Computed values

rhombohedral Sr2PdPt (R3m) by WC -> lowest zone-center optical phonon frequency (negative if imaginary) 77.38 cm^-1
V2NbC2 (C2/c) by DFT-HSE06 -> density of states within about 0.2 eV of the Fermi energy 0.368 states/eV per atom
trigonal Ti6O (P-31m), biaxially strained by +2% in the (11-20) plane by DFT-HSE06 -> cell volume per atom 15.4 A^3/atom [expt.: unstrained Ti6O (P-31m): volume = 15.43 Å³/atom (diffraction)]
hexagonal ZrAuPb (P-6m2) by PET-OMAD-S (machine-learned potential) -> cell volume per atom 21.3 A^3/atom
NbRhSn half-Heusler by PET-MAD-S 1.6+D3(BJ) (machine-learned potential) -> cell volume per atom 19.3 A^3/atom [expt.: volume = 19.21 Å³/atom (diffraction)]
tetragonal Sc8CuRuRh2 (I4/mmm) by PET-MAD-S 1.6 (machine-learned potential) -> Voigt–Reuss–Hill shear modulus 34.47 GPa, Young's modulus (Voigt–Reuss–Hill average) 89.96 GPa, single-crystal elastic constant C11 122.2 GPa, single-crystal elastic constant C12 68.18 GPa, single-crystal elastic constant C13 54.73 GPa, single-crystal elastic constant C33 99.97 GPa
tetragonal ZnAlBSe4 (I-4), at the lattice parameters of ZnAlBS4 by OFR2 -> calculated Eg^dir 2.679 eV
tetragonal Ag9Au (P4/mmm) by DFT-PBEsol (remark: doubtful) -> density of states within about 0.2 eV of the Fermi energy 0.240 states/eV per atom